DFT results

formula	symmetry	case	method	theoretical band gap E_g [eV]	measured
ZnAlBO4	I-4	-	hybrid DFT (HSE06)	6.05	-
SrYCuSe3	Cmcm	-	hybrid DFT (HSE06)	1.95	-
SrPb3S4	R-3m	-	hybrid DFT (HSE06)	1.47	-
SrTiN2	I-42d	-	r2SCAN-L	2.65	SrTiN2 (P4/nmm): band gap = 1.63 eV (polycrystal, optical absorption edge)
CsKNaSb	P-3m1	-	DD-r2SCANH	1.42	-
Cd3Al3SbAs2Se3	Cm	-	DFT (LDA)	0.88	-
YIn	R-3m	-	DFT-PBEsol	0.00	-
InAl4PAs4	R3m	+3% (0001) biaxial strain	DFT-PBEsol	0.89	-
Zr2SSeTe2	P3m1	at 0.5 GPa	DFT (LDA)	0.00	-
Rb2NbO3F	I4mm	-	hybrid DFT (HSE06)	2.98	-
HP3-silicon(IV) sulfide	-	under uniaxial strain of +0.75% in the [110] direction	DFT (r2SCAN)	3.58	-
LiLu2RuO6	P21/c	lattice parameters set to LiLa2RuO6 values	HISS	3.41	-